First-principles data

| compound | space group | case | observed | method | result |
|---|---|---|---|---|---|
| rhombohedral Ge1 Mg1 O2 | R-3m | - | - | SevenNet-0 (machine-learned potential) | elastic constant C44 23.45 GPa; Poisson's ratio (Hill average) 0.361; longitudinal speed of sound in a polycrystal 6.309 km/s; transverse speed of sound in a polycrystal 2.942 km/s; elastic Debye temperature 441.8 K |
| tetragonal Ag1 Al3 | I4/mmm | - | - | EAM (force field) | elastic constant C44 31.94 GPa; Poisson's ratio (Hill average) 0.374; longitudinal speed of sound in a polycrystal 5.300 km/s; transverse speed of sound in a polycrystal 2.381 km/s; elastic Debye temperature 312.6 K |
| TiAg3 | P4/mmm | - | - | MACE-MPA-0 (machine-learned potential) | elastic constant C44 44.72 GPa; Poisson's ratio (Hill average) 0.371; longitudinal speed of sound in a polycrystal 3.783 km/s; transverse speed of sound in a polycrystal 1.714 km/s; elastic Debye temperature 220.6 K |
| chalcopyrite CdSnAs₂ | - | - | transverse speed of sound 2.06 km/s, Debye temperature 234 K (chalcopyrite, calorimetric, 0 K value, low-temperature specific heat) | PBEsol | elastic constant C44 31.67 GPa; Poisson's ratio (Hill average) 0.310; longitudinal speed of sound in a polycrystal 3.916 km/s; transverse speed of sound in a polycrystal 2.057 km/s; elastic Debye temperature 225.4 K |
| tetragonal C1 N2 V1 Zr2 | I4mm | - | - | MACE-MPA-0 (machine-learned potential) | elastic constant C44 107.5 GPa; Poisson's ratio (Hill average) 0.260; longitudinal speed of sound in a polycrystal 7.954 km/s; transverse speed of sound in a polycrystal 4.533 km/s; elastic Debye temperature 662.0 K |
| tetragonal B1 Li1 O4 Pb1 | I-4 | - | - | PET-OMat-S (machine-learned potential) | elastic constant C44 39.62 GPa; Poisson's ratio (Hill average) 0.293; longitudinal speed of sound in a polycrystal 4.532 km/s; transverse speed of sound in a polycrystal 2.451 km/s; elastic Debye temperature 354.0 K |
| rhombohedral N3 Na1 | R-3m | - | - | LDA | elastic constant C44 -9.63 GPa |
| NiAs-type PtSn | - | under an applied pressure of 4 GPa | - | PET-OMAD-S (machine-learned potential) | elastic constant C44 67.54 GPa; Poisson's ratio (Hill average) 0.361; longitudinal speed of sound in a polycrystal 4.059 km/s; transverse speed of sound in a polycrystal 1.893 km/s; elastic Debye temperature 236.1 K |
| tetragonal Cd1 Hg1 Se2 | P-4m2 | - | - | PBEsol | elastic constant C44 21.75 GPa; Poisson's ratio (Hill average) 0.371; longitudinal speed of sound in a polycrystal 3.230 km/s; transverse speed of sound in a polycrystal 1.462 km/s; elastic Debye temperature 160.4 K |
| trigonal Au1 Cu1 Sn2 | P-3m1 | - | - | SevenNet-0 (machine-learned potential) | elastic constant C44 19.19 GPa; Poisson's ratio (Hill average) 0.409; longitudinal speed of sound in a polycrystal 3.123 km/s; transverse speed of sound in a polycrystal 1.224 km/s; elastic Debye temperature 149.0 K |
| trigonal Ca1 Ga1 Ge1 H1 | P3m1 | - | - | PET-OMAD-S (machine-learned potential) | elastic constant C44 33.55 GPa; Poisson's ratio (Hill average) 0.244; longitudinal speed of sound in a polycrystal 4.680 km/s; transverse speed of sound in a polycrystal 2.723 km/s; elastic Debye temperature 350.3 K |
| zinc-blende AgI | - | - | longitudinal speed of sound 2.28 km/s (B3, polycrystal), transverse speed of sound 0.86 km/s (B3, polycrystal), Debye temperature 134 K (zincblende); AgI (β, P63mc): Poisson's ratio 0.4 | PBEsol | elastic constant C44 9.82 GPa; Poisson's ratio (Hill average) 0.412; longitudinal speed of sound in a polycrystal 2.724 km/s; transverse speed of sound in a polycrystal 1.056 km/s; elastic Debye temperature 110.5 K |
| trigonal Al2 Pt1 Ti1 | P3m1 | - | - | r²SCAN | elastic constant C44 59.66 GPa; Poisson's ratio (Hill average) 0.314; longitudinal speed of sound in a polycrystal 5.207 km/s; transverse speed of sound in a polycrystal 2.713 km/s; elastic Debye temperature 361.3 K |
| tetragonal Cd1 O3 Zn2 | I-4m2 | - | - | PBEsol | elastic constant C44 40.47 GPa; Poisson's ratio (Hill average) 0.398; longitudinal speed of sound in a polycrystal 5.250 km/s; transverse speed of sound in a polycrystal 2.161 km/s; elastic Debye temperature 308.2 K |
| trigonal Ag2 Al1 Cu1 | P3m1 | - | - | EAM (force field) | elastic constant C44 24.60 GPa; Poisson's ratio (Hill average) 0.364; longitudinal speed of sound in a polycrystal 4.298 km/s; transverse speed of sound in a polycrystal 1.985 km/s; elastic Debye temperature 265.2 K |
| trigonal Ga1 H1 Si1 Sr1 | P3m1 | - | - | PBEsol | elastic constant C44 44.18 GPa; highest zone-centre vibration of the computed cell 1109 cm⁻¹; Poisson's ratio (Hill average) 0.180; longitudinal speed of sound in a polycrystal 5.202 km/s; transverse speed of sound in a polycrystal 3.250 km/s; elastic Debye temperature 406.1 K |
| tetragonal Al2 Ga1 In1 N4 | P-42m | - | - | PET-OMAD-S (machine-learned potential) | elastic constant C44 119.2 GPa; Poisson's ratio (Hill average) 0.285; Vickers hardness (empirical estimate) 13.16 GPa; longitudinal speed of sound in a polycrystal 7.495 km/s; transverse speed of sound in a polycrystal 4.111 km/s; elastic Debye temperature 598.4 K |
| zinc-blende BP | F-43m | at 5 GPa | BP (F-43m) at ambient pressure: C44 160 GPa (293 K), Poisson's ratio 0.15 (polycrystal, derived from nanoindentation modulus and X-ray bulk modulus); BP (zincblende, F-43m) at ambient pressure: Debye temperature 1025 K | PBE | elastic constant C44 194.7 GPa; Poisson's ratio (Hill average) 0.143; longitudinal speed of sound in a polycrystal 11.55 km/s; transverse speed of sound in a polycrystal 7.455 km/s; elastic Debye temperature 1082 K |
| trigonal C1 Mo1 W1 | P3m1 | - | - | PET-OMat-S (machine-learned potential) | elastic constant C44 126.7 GPa; Poisson's ratio (Hill average) 0.286; longitudinal speed of sound in a polycrystal 6.027 km/s; transverse speed of sound in a polycrystal 3.301 km/s; elastic Debye temperature 470.4 K |
| hexagonal As1 P1 Ta2 | P-6m2 | - | - | PET-MAD-S 1.6 (machine-learned potential) | elastic constant C44 161.7 GPa; Poisson's ratio (Hill average) 0.236; longitudinal speed of sound in a polycrystal 5.087 km/s; transverse speed of sound in a polycrystal 2.990 km/s; elastic Debye temperature 387.5 K |
| tetragonal Ca2 N2 Pb1 | I4/mmm | - | - | PET-OMat-S (machine-learned potential) | elastic constant C44 52.44 GPa; Poisson's ratio (Hill average) 0.225; longitudinal speed of sound in a polycrystal 5.113 km/s; transverse speed of sound in a polycrystal 3.046 km/s; elastic Debye temperature 383.1 K |
| tetragonal Ag1 In1 Te2 | I-42d | - | longitudinal speed of sound 3.12 km/s (at room temperature, by ultrasonic pulse-echo, on a polycrystal), transverse speed of sound 1.516 km/s (diamond-like, ceramic, ultrasonic resonance interference), Debye temperature 155.9 K (extrapolated to 0 K) | PBEsol | elastic constant C44 20.20 GPa; Poisson's ratio (Hill average) 0.353; longitudinal speed of sound in a polycrystal 3.257 km/s; transverse speed of sound in a polycrystal 1.552 km/s; elastic Debye temperature 162.0 K |
| α-GeTe | - | -2% isotropic strain within the (0001) plane | unstrained GeTe (R3m): Poisson's ratio 0.27 (resonant ultrasound spectroscopy at room temperature), longitudinal speed of sound 3.3 km/s (polycrystal, resonant ultrasound spectroscopy); unstrained GeTe (rhombohedral, R3m): transverse speed of sound 1.959 km/s (ceramic, 300 K, ultrasonic flaw detector) | PBEsol | elastic constant C44 49.96 GPa; energy relative to the unstrained cell 6.968 meV/atom; mean in-plane stress, positive in tension -2.170 GPa; Poisson's ratio (Hill average) 0.194; longitudinal speed of sound in a polycrystal 3.835 km/s; transverse speed of sound in a polycrystal 2.363 km/s |
| CuAu-ordered GaInSb₂ | P-4m2 | - | - | PET-OMAD-S (machine-learned potential) | elastic constant C44 29.86 GPa; Poisson's ratio (Hill average) 0.274; Vickers hardness (empirical estimate) 3.430 GPa; longitudinal speed of sound in a polycrystal 3.596 km/s; transverse speed of sound in a polycrystal 2.007 km/s; elastic Debye temperature 210.6 K |
| fluorite-type PtSn2 | Fm-3m | - | - | PBEsol | elastic constant C44 23.70 GPa; Poisson's ratio (Hill average) 0.382; longitudinal speed of sound in a polycrystal 3.652 km/s; transverse speed of sound in a polycrystal 1.593 km/s; elastic Debye temperature 189.9 K |
| rock-salt TiC | - | - | C44 178 GPa (halite, single crystal), Poisson's ratio 0.185, longitudinal speed of sound 10.09 km/s (ceramic, 96% dense, pulse-echo ultrasonic), transverse speed of sound 6.1 km/s (ceramic, 96% dense, pulse-echo ultrasonic), Debye temperature 841 K | PBEsol | elastic constant C44 171.0 GPa; Poisson's ratio (Hill average) 0.214; longitudinal speed of sound in a polycrystal 10.15 km/s; transverse speed of sound in a polycrystal 6.120 km/s; elastic Debye temperature 938.2 K |
| cubic Ge1 Hf1 Ni1 | F-43m | - | - | PBEsol | elastic constant C44 93.92 GPa; Poisson's ratio (Hill average) 0.261; longitudinal speed of sound in a polycrystal 5.140 km/s; transverse speed of sound in a polycrystal 2.925 km/s; elastic Debye temperature 383.2 K |
| half-Heusler TiNiSi | - | - | - | PBEsol | elastic constant C44 109.2 GPa; Poisson's ratio (Hill average) 0.255; longitudinal speed of sound in a polycrystal 7.564 km/s; transverse speed of sound in a polycrystal 4.341 km/s; elastic Debye temperature 595.9 K |
| delta-Al₃Ni₂ | - | - | - | PET-OMAD-S (machine-learned potential) | elastic constant C44 88.10 GPa; Poisson's ratio (Hill average) 0.228; longitudinal speed of sound in a polycrystal 7.135 km/s; transverse speed of sound in a polycrystal 4.236 km/s; elastic Debye temperature 586.5 K |
| rhombohedral Al1 Ga1 N2 | R-3m | - | - | PET-OMAD-S (machine-learned potential) | elastic constant C44 129.0 GPa; Poisson's ratio (Hill average) 0.239; longitudinal speed of sound in a polycrystal 8.924 km/s; transverse speed of sound in a polycrystal 5.227 km/s; elastic Debye temperature 834.1 K |
| Al3P2N | P3m1 | - | - | PET-OMAD-S (machine-learned potential) | elastic constant C44 40.33 GPa; Poisson's ratio (Hill average) 0.307; Vickers hardness (empirical estimate) 6.598 GPa; longitudinal speed of sound in a polycrystal 7.801 km/s; transverse speed of sound in a polycrystal 4.115 km/s; elastic Debye temperature 534.5 K |
| tetragonal P1 Ta1 | I4₁md | under an applied pressure of 2 GPa | - | PBEsol | elastic constant C44 119.1 GPa; Poisson's ratio (Hill average) 0.270; longitudinal speed of sound in a polycrystal 5.853 km/s; transverse speed of sound in a polycrystal 3.285 km/s; elastic Debye temperature 438.1 K |